First-principles data

compound, space group, system, functional, remark, volume [Å3/atom], lab value
C15 NbCr2, Fd-3m, -, OFR2, -, 13.5, volume = 14.13 Å³/atom (diffraction)
Cu2HgO4, #141, -, GGA-PBEsol, -, 12.4, -
Ba2ScO3Cl, P4/nmm, -, r²SCAN, -, 18.8, -
TiVAl2, I4/mmm, -, PET-MAD-S 1.6 (machine-learned potential), -, 15.3, -
Cs4CuAg3Po4, I-42m, -, GGA-PBEsol, -, 35.6, -
Al4As4BN, #160, -, LDA, -, 17.8, -
Cu2Ni, #139, -, BEEF-vdW, -, 11.8, -
AsAuSr2, #225, -, PET-OMAD-S (machine-learned potential), -, 26.5, -
K3SeTaTe3, #160, +2.4% uniaxial strain along [1-100], r²SCAN, -, 38.0, -
As3Ga2In2P, #25, -, r2SCAN+SOC, -, 24.8, -
AlRhF6, R-3, -, r²SCAN, -, 11.1, -
CMn3Pd, #221, -, rSCAN, not the ground state, 13.0, -
BaCu, Cmcm, -, LDA, -, 28.9, -
S2Se2VW, #187, -, r2SCAN+D3(BJ), -, 19.0, -
MoO6TaV2, #146, at 2.5 GPa, HSE, doubtful, 11.0, -
HfSn2PtS8, C2/m, -, SevenNet-0 (machine-learned potential), -, 23.3, -